Simulation summary

At the r²SCAN+SOC level, the (10-11) surface of La4InGa2 [R-3m] (8.9 Å film) shows a work function of 2.83 eV.

At the DFT-PBEsol level, neutral iron on the titanium site in InFe₄Ti [F4̄3m, cubic] (24-site supercell, all Δμ = 0 relative to the elemental phases) (remark: doubtful) shows a defect formation energy of 2.00 eV.

At the DFT-r2SCAN level, gallium-site zinc (next to 5 Ga) in Ga₆CoBa [P4/mmm, tetragonal] (16.7% Zn substitution) (remark: doubtful) shows a lattice constant c of 8.229 Å.

According to HSE06+D3, an isolated sheet of Bi₂Sb₂S₃Te₃ [P2/m, monoclinic] (1 layer thick) has a mean distance to the nearest neighbour of 2.760 Å, a height between the outermost atoms of 7.704 Å, a lattice constant a of 4.118 Å and a lattice constant b of 7.047 Å.

At the SevenNet-l3i5 (machine-learned potential) level, Na2AgAsS4 [I-4] shows a shear modulus (Hill average) of 8.16 GPa, a Young's modulus (Hill average) of 21.92 GPa, an elastic constant C11 of 43.59 GPa, an elastic constant C12 of 21.38 GPa, an elastic constant C13 of 16.56 GPa and an elastic constant C33 of 24.73 GPa.

At the DFT-r2SCAN level, a neutral silver monovacancy in Tl₂AgPdCl₆ [Fm3̄m, cubic] (40-site supercell, all Δμ = 0 relative to the elemental phases) shows a defect formation energy of 0.46 eV.

According to SCAN, B2 AlPt has a density of states within about 0.4 eV of the Fermi level of 0.313 states/eV per atom.

At the DFT-PBEsol level, Bi₂Ca₂SrBaS [Fmm2, orthorhombic] shows a volume of 34.2 Å³/atom.

According to PET-MAD-S 1.6 (machine-learned potential), Y2ScRh3 [P4/mmm] (remark: without LO-TO splitting) has a top optical phonon of 254 cm-1.

According to RS-DDH, GaIn₂BP₄ [Pm, monoclinic] has a calculated widest gap near the Fermi level of 0.805 eV and a calculated gap between filled and empty levels of 0.805 eV.

At the DFT-PBEsol level, W substituting for Sc (next to 9 Ag and 1 Au) in Sc2AuAg3 [P4mm] (1 in 8) shows a density of states within about 0.4 eV of the Fermi level of 0.386 states/eV per atom.

At the EAM (force field) level, Pd₈W [I4/mmm, tetragonal] shows a volume of 15.2 Å³/atom.

At the DFT-r2SCAN level, La2PdIn2 [C2/m] shows a density of states within about 0.2 eV of the Fermi level of 0.708 states/eV per atom.

According to HLE17, nitrogen-site chlorine (site 2 of 2) in Al₈C₃N₄ [R3̄m, rhombohedral] (sublattice concentration 1/12) has a density of states within about 0.4 eV of the Fermi level of 0.103 states/eV per atom.

In the lab, undoped Al2SiO5 (kyanite, P-1) shows a band gap of 9.4 eV (300 K, normal-incidence specular reflectance). At the PBE0 level, aluminum-site platinum (site 4 of 4) in kyanite (Al₂SiO₅) (sublattice concentration 1/8) shows a calculated widest gap near the Fermi level of 3.251 eV, a calculated gap between filled and empty levels of 3.251 eV, a net spin moment of the cell of 1 μB and a largest spin moment on one atom of 0.593 μB.

At the TM level, an isolated sheet of CdPb₂O₂Cl₂ [C2/m, monoclinic] (1 layer thick) shows an electron affinity of 2.67 eV.

According to DFT (LDA), the (110) surface of Ti4InGa [C2/m] (11.4 Å film) has a calculated band gap of 0.00 eV.

At the LDA+SOC level, In₂FeS₄ (101) [I4̄2m, tetragonal] (4.9 Å thick film) shows a net moment of 0.57 μB/atom.

According to DFT-r2SCAN, a neutral O vacancy (5-fold site) in Ca6VO8 [I4/mmm] (30-atom cell) (remark: doubtful: the average over energy may be far from the value at the Fermi level itself, and can even change the other way) has a density of states within about 0.4 eV of the Fermi level of 0.141 states/eV per atom.

According to r²SCAN+D3(BJ), a neutral tellurium monovacancy in Pt₃S₄Te₂ [C2/m, monoclinic] (27-site supercell, all Δμ = 0 relative to the elemental phases) has a defect formation energy of 2.02 eV.

According to BEEF-vdW, gold-site silver (5-fold site) in Au₃PdLa₂Ge₄ [P4mm, tetragonal] (sublattice concentration 1/12) has a density of states within about 0.4 eV of the Fermi level of 0.414 states/eV per atom.

At the DFT-HSE06 level, Cd₃Mg₂S₃Se₂ [R3m, rhombohedral] shows a calculated band gap of 1.91 eV.

Measurements on NbLaO4 (C2/c) find an optical gap of 4.35 eV (from a fit that allows for excitons, at an unstated temperature, by diffuse reflectance, on a powder). According to DD-RSH-CAM, fergusonite NbLaO₄ has a calculated widest gap near the Fermi level of 6.380 eV and a calculated gap between filled and empty levels of 6.380 eV.

At the DFT (LDA) level, an isolated sheet of Zr₂SSe₃ [Pmn2₁, orthorhombic] (1 layer thick) shows an electron affinity of 5.45 eV.